crystal, symmetry, case, method, remark, result, measured
TaTe2, P63/mmc, -, DFT-LDA, -, N(E) within ~0.2 eV of E_F 0.951 states/eV per atom, -
copper antimony ditelluride (CuSbTe2), "R-3m, rhombohedral", -, DFT (PBEsol), -, N(E) within ~0.2 eV of E_F 0.335 states/eV per atom; mean carrier speed at the Fermi energy 8.903 10⁵ m/s, -
rock-salt manganese(II) telluride, -, in the unit cell of CrTe, DFT (PBE), -, N(E) within ~0.2 eV of E_F 0.677 states/eV per atom; mean carrier speed at the Fermi energy 5.136 10⁵ m/s; spin polarization near the Fermi level -24.72 %; Voigt–Reuss–Hill shear modulus 29.46 GPa; Hill Young's modulus E_H 72.23 GPa; elastic constant C11 103.1 GPa, "MnTe (F-43m): Young's modulus 34 GPa (film, nanoindentation on the)"
CuZn, R-3m, -, DFT (PBE), -, N(E) within ~0.2 eV of E_F 0.271 states/eV per atom, -
lead(II) hydride (PbH2), "P4_2/mnm, tetragonal", P = 16 GPa, DFT (PBE), -, N(E) within ~0.2 eV of E_F 0.127 states/eV per atom, -
AuCu3-type ScIn3, -, -, DFT (PBE), -, N(E) within ~0.2 eV of E_F 0.498 states/eV per atom; Voigt–Reuss–Hill shear modulus 22.46 GPa; Hill Young's modulus E_H 59.64 GPa; elastic constant C11 89.59 GPa; elastic constant C12 41.73 GPa; elastic constant C44 21.53 GPa, -
HfZr2TaSi4, "Pmmm, orthorhombic", -, DFT (PBE), -, N(E) within ~0.2 eV of E_F 0.493 states/eV per atom, -
MgAg2Cd, Fm-3m, -, vdW-DF-C09, -, N(E) within ~0.2 eV of E_F 0.260 states/eV per atom; mean carrier speed at the Fermi energy 13.93 10⁵ m/s; Voigt–Reuss–Hill shear modulus 29.23 GPa; Hill Young's modulus E_H 78.75 GPa; elastic constant C11 96.70 GPa; elastic constant C12 80.56 GPa, -
Hf4ZrCN4, "R3m, rhombohedral", -1.2% axial strain in the [1-100] direction, DFT (PBEsol), -, N(E) within ~0.2 eV of E_F 0.304 states/eV per atom, -
hcp aluminium, -, "under biaxial strain of +1% in the (0001) plane, other dimensions fixed", DFT (PBEsol), -, N(E) within ~0.2 eV of E_F 0.427 states/eV per atom; mean carrier speed at the Fermi energy 14.68 10⁵ m/s, -
PtCdGa4Bi4, C222, at 4.5 GPa, BLYP, -, N(E) within ~0.2 eV of E_F 0.481 states/eV per atom, -
Y3ScCu4, "Im-3m, cubic", biaxially strained by -1.5% in the (001) plane, DFT (PBEsol), -, N(E) within ~0.2 eV of E_F 0.650 states/eV per atom, -
HfTi3CN, "Amm2, orthorhombic", -3% axial strain in the [100] direction, DFT (PBE), -, N(E) within ~0.2 eV of E_F 0.578 states/eV per atom; E_strained − E_unstrained 14.39 meV atom⁻¹; σ_uniaxial (tensile > 0) -11.20 GPa, -
RuCoNi3Al5, "Amm2, orthorhombic", -1.5% axial strain in the [010] direction, DFT-LDA, -, N(E) within ~0.2 eV of E_F 0.588 states/eV per atom; spin polarization near the Fermi level -0.93 %; largest local spin magnetic moment μ_spin 0.147 μ_B, -
Li2MnO2, "Immm, orthorhombic", -, BLYP, not the ground state, N(E) within ~0.2 eV of E_F 0.248 states/eV per atom; spin polarization near the Fermi level -100 %; largest local spin magnetic moment μ_spin 2.803 μ_B, -
TaNbN2, P-6m2, "+3.6% uniaxial strain along [1-100], other dimensions held", WC, doubtful, N(E) within ~0.2 eV of E_F 0.077 states/eV per atom, -